Computed values

Q: What does SevenNet-l3i5 (machine-learned potential) give for rhombohedral CoFe in R3̄m?
A: The volume is 10.5 Å³ per atom.
In the lab, CoFe (Pm-3m) shows a volume of 11.66 Å³/atom (diffraction).

Task: estimate the PET-OMat-S (machine-learned potential) result for hexagonal ordered CuIn₀.₅Al₀.₅O₂ in P6̄m2 (uniaxial strain ε = -1% along [0001]).
Answer: volume 12.1 Å³ per atom

Task: estimate the DFT-LDA result for rhombohedral ordered GeS₀.₅Se₀.₅ in R3̄m.
Answer: volume 20.4 Å³ per atom

Task: estimate the SevenNet-l3i5 (machine-learned potential) result for RuMnO4 in Pmmm (-3% biaxial strain in the (001) plane).
Answer: volume 9.9 Å³ per atom

Task: estimate the MACE-MPA-0 (machine-learned potential) result for O3-sodium cobalt oxide in R3̄m (P = 20 GPa).
Answer: volume 8.8 Å³ per atom

Task: estimate the SevenNet-l3i5 (machine-learned potential) result for trigonal Al₆PAs₃Sb₂ in P3m1 ((101̄0) biaxial strain, ε = +0.8%).
Answer: volume 25.4 Å³ per atom

Task: estimate the PET-OMat-S (machine-learned potential) result for monoclinic Fe₃Pt₂Pd₃Cu₄ in P2/m (remark: not the ground state).
Answer: volume 13.6 Å³ per atom

Task: estimate the PET-OMAD-S (machine-learned potential) result for tetragonal CrMoO₆ in P4/mmm (P = 2.5 GPa).
Answer: volume 12.5 Å³ per atom

Q: What does r²SCAN give for cubic NiAl₂ in Fm3̄m?
A: The volume is 14.9 Å³ per atom.

Task: estimate the GGA-PBEsol result for tetragonal SrAl₂PbO₆ in P4/mmm (P = 6 GPa).
Answer: volume 10.4 Å³ per atom

Q: What does GFN1-xTB (tight binding) give for SC16 GaAs in Pa-3 (at 6 GPa)?
A: The volume is 20.2 Å³ per atom.
Measurements on GaAs (F-43m) at ambient pressure find a volume of 22.59 Å³/atom (diffraction).

Task: estimate the MACE-MPA-0 (machine-learned potential) result for NbTiS4 in Pmn21 (remark: doubtful: it relaxed to a cell whose proportions differ from the given one's by over 8%).
Answer: volume 20.1 Å³ per atom

Q: What does rev-vdW-DF2 give for tetragonal RuCuTi₂ in P4/mmm?
A: The volume is 14.4 Å³ per atom.

Q: What does GGA-PBEsol give for monoclinic Sn₆S₅Se in P2/m?
A: The volume is 24.0 Å³ per atom.

Q: What does PBE+D3(BJ) give for zinc-blende aluminum antimonide?
A: The volume is 29.2 Å³ per atom.
As measured, it has a volume of 28.86 Å³/atom (diffraction).

Task: estimate the r2SCAN+rVV10 result for rutile-type cobalt(II) fluoride ((001) biaxial strain, ε = -0.8%).
Answer: volume 11.3 Å³ per atom
As measured, unstrained CoF2 (P42/mnm) has a volume of 11.69 Å³/atom (diffraction).

Q: What does r²SCAN give for Li3Ga in Fm-3m?
A: The volume is 16.0 Å³ per atom.

Task: estimate the DFT-LDA result for 1T-titanium diselenide.
Answer: volume 19.7 Å³ per atom
In experiments on it, the volume is 21.60 Å³/atom (diffraction).

Task: estimate the PET-OMAD-S (machine-learned potential) result for Zr2NiZnAl2 in C2/m (-1% biaxial strain in the (001) plane).
Answer: volume 16.3 Å³ per atom

Task: estimate the GGA-PBEsol result for trigonal ordered Mg₀.₅Zn₀.₅O in P3m1 (ordered, space group P3m1, 33% unlike pairs).
Answer: volume 11.8 Å³ per atom

Q: What does GGA-PBEsol give for Ca3Mn2O7 in Cmcm (-2.4% biaxial strain in the (001) plane)?
A: The volume is 10.6 Å³ per atom.
In experiments on unstrained Ca3Mn2O7 (Cmcm), the volume is 11.21 Å³/atom (diffraction).

Q: What does vdW-DF-cx give for rhombohedral ordered HgS₀.₈Se₀.₂ in R3m?
A: The volume is 25.9 Å³ per atom.

Q: What does GGA-PBE give for Sr3NbRu2O9 in Cmmm (-2% biaxial strain in the (001) plane)?
A: The volume is 12.5 Å³ per atom.

Task: estimate the GGA-PBEsol result for monoclinic ordered Sn₁.₅Ge₁.₅N₄ in Pm ((001) biaxial strain, ε = -2%).
Answer: volume 13.9 Å³ per atom